Calculated properties

monoclinic ZrO2, ε_[001] = -1%, uniaxial
functional: SevenNet-0 (machine-learned potential)
average volume per atom: 12.1 Å³/atom
measured: unstrained ZrO2 (P21/c): volume 11.72 Å³/atom (diffraction)

Ba3SrNb2O9 [P6_3/mmc], ε_[1-100] = +0.75%, uniaxial
functional: GGA-PBEsol
average strain perpendicular to the loading direction: -0.217 %

Ba2InSbTe5 [Cmc2_1]
functional: r2SCAN meta-GGA
remark: doubtful: it includes the strain energy of another functional's geometry
E_form: -1.10 eV per atom

ZrTiN2 [P-3m1], same cell size and shape as ZrMoN2
functional: LDA (VWN)
DOS near EF (about ±0.2 eV): 0.545 states/eV per atom

ZnSiO3 [Imm2], ε_[010] = -2%, uniaxial
functional: rigid-ion Morse (force field)
average volume per atom: 9.0 Å³/atom
measured: unstrained ZnSiO3 (C2/c): volume 11.05 Å³/atom (diffraction)

Li4TiO4 [Cmcm], ε_[001] = -0.5%, uniaxial
functional: GGA-PBE
cell length a: 7.976 angstrom
lattice parameter b: 7.460 angstrom
c: 6.141 angstrom
density: 2.538 g/cc
average nearest-neighbor distance: 1.894 angstrom
shortest bond length from Ti to its first coordination sphere: 1.837 angstrom

SiSn [P63/mmc]
functional: r2SCAN meta-GGA
average volume per atom: 22.5 Å³/atom

stishovite (SiO2) [P4_2/mnm], ε_[100] = -1.5%, uniaxial
functional: PBE+D2
calculated energy gap: 5.50 eV
measured: unstrained SiO2 (P42/mnm): optical gap 8.75 eV (single crystal, 290 K, optical absorption threshold)